Computed values

Compound	Symmetry	System	Functional	Remark	Result	lab value
tetragonal CaAg3Ga	I4mm	-	DFT (r2SCAN)	without LO-TO splitting	highest optical phonon frequency at Γ 205 cm^-1	-
rhombohedral Pd2Zn3	R-3m	-	DFT-PBEsol	-	volume per atom 13.8 A^3/atom	-
monoclinic Ba4SnSiSe8	Pm	-	r2SCAN+rVV10	-	ΔH_f -1.66 eV per atom	-
orthorhombic Cd3Hg2S4Te	Imm2	at 2 GPa	N12	without LO-TO splitting	highest optical phonon frequency at Γ 282 cm^-1	-
monoclinic Zn2Ge2P3Sb	C2	-3.6% strain applied along the [010] axis	hybrid DFT (HSE06)	-	calculated lowest direct band-gap energy E_dir 1.351 eV; ΔE vs. the undeformed cell 7.427 meV atom⁻¹; longitudinal stress in uniaxial tension (+) or compression (−) -2.904 GPa	-
MgCd2HgSSe3	Pm	-	DFT (r2SCAN)	-	volume per atom 27.4 A^3/atom	-
CuMoO4-III	-	(010) in-plane biaxial strain of -1.5%	DFT (r2SCAN)	not the ground state	volume per atom 10.9 A^3/atom	unstrained CuMoO4 (P-1): volume 11.13 Å³/atom (diffraction)
orthorhombic Cd2Zn3S3Se2	Imm2	-	r2SCAN+D3(BJ)-ATM	-	calculated lowest direct band-gap energy E_dir 1.654 eV	-
Mg3RhCu2	P4/mmm	-	DFT (r2SCAN)	-	ρ 5.564 g/cc; average nearest-neighbor distance 2.685 Å; unit-cell edge length a 3.117 Å; cell length c 9.306 Å; average distance from the Rh site to its 14 nearest neighbors 2.846 Å	-
tetragonal LiLa2CuO2Te2	P-4m2	-	DFT (r2SCAN)	-	ρ 6.313 g/cc; average nearest-neighbor distance 2.539 Å; unit-cell edge length a 4.206 Å; cell length c 9.449 Å; average distance from the Te site to its 4 nearest neighbors 2.672 Å	-
Cs2Cd2OSe2	C2/m	-	DFT (r2SCAN)	-	calculated bandgap energy 2.01 eV	-
cubic Mg6Tl2N	Fm-3m	-	hybrid DFT (HSE06)	-	bulk modulus K 51 GPa	-
trigonal Sr2CoZnO2Se2	P3m1	uniaxially strained by -1.5% along [11-20], zero transverse strain	PBEsol+DMFT	not the ground state	largest lasting magnetic moment of any d shell in the paramagnetic regime 2.834 μB; largest equal-time local magnetic moment of any d shell 2.868 μB	-
rhombohedral Ti4WV3C4	R3m	-	AM05	-	electronic DOS in a window of about ±0.4 eV centered on the Fermi energy 0.865 states/eV per atom	-
rhombohedral Ge4SSe3	R-3m	-	rev-vdW-DF2	doubtful: it includes the strain energy of another functional's geometry	ΔH_f -0.26 eV per atom	-
BaCaScNbO6	F-43m	-	AK13	doubtful	direction-averaged hole mass m_h (harmonic mean) 1.605 m_0	-
trigonal Y3Sb2Te	P-3m1	-	hybrid DFT (HSE06)	-	ΔH_f -1.50 eV per atom	-
tetragonal Ba2ZrGeO6	P4/mmm	-	MS0	-	ΔH_f -2.93 eV per atom	-
hexagonal WGe2	P6222	-	DFT-PBEsol	-	volume per atom 14.9 A^3/atom	-
hexagonal Sc2Se	P63mc	fixed Sc2S cell	MACE-MPA-0 (machine-learned potential)	-	lowest zone-centre optic mode frequency (negative when imaginary) 71.64 cm^-1	-
1T-HfSe2	P-3m1	-0.8% uniaxial strain along [1-100]	r2SCAN+D3(BJ)	-	lowest zone-centre optic mode frequency (negative when imaginary) 104.3 cm^-1	-
rhombohedral SrPdBr6	R-3m	-	DFT-PBEsol	without LO-TO splitting	highest optical phonon frequency at Γ 238 cm^-1	-
SrLa2Se2F4	I4/mmm	-	hybrid DFT (HSE06)	-	ΔH_f -3.51 eV per atom	-
orthorhombic InGaPSb	Pmm2	+3% strain applied along the [100] axis	vdW-DF2	without LO-TO splitting	highest optical phonon frequency at Γ 266 cm^-1	-
orthorhombic Ta3TiC4	Pmmm	-	DFT (LDA)	-	electronic DOS in a window of about ±0.2 eV centered on the Fermi energy 0.331 states/eV per atom	-
rhombohedral Be3Zn2Te5	R3m	-	DFT-PBEsol	-	volume per atom 24.4 A^3/atom	-
SrCaAu2Al2	P-3m1	-	DFT-PBEsol	-	volume per atom 22.9 A^3/atom	-
tetragonal Ni2B	I4/mcm	+2.4% strain applied along the [001] axis	DFT (r2SCAN)	-	volume per atom 8.6 A^3/atom	unstrained Ni2B (I4/mcm): volume 8.82 Å³/atom (diffraction)
orthorhombic AsOF	Pna21	-	HSE06+D3(BJ)	-	volume per atom 17.1 A^3/atom	-
triclinic AlPSSe3	P1	-	DFT-PBEsol	-	direction-averaged hole mass m_h (harmonic mean) 0.715 m_0; G_VRH 14.21 GPa; Hill Young's modulus E_H 35.06 GPa; Hill-averaged Poisson ratio 0.234; longitudinal wave velocity of the polycrystalline aggregate 3.334 km s⁻¹	-
Ta2P3	P-6m2	-	mBEEF	-	ΔH_f -0.60 eV per atom	-
Ti2Mo2N3	I4/mmm	-	DFT-PBEsol	-	intrinsic resistivity at 300 K 19.2 μΩ·cm	-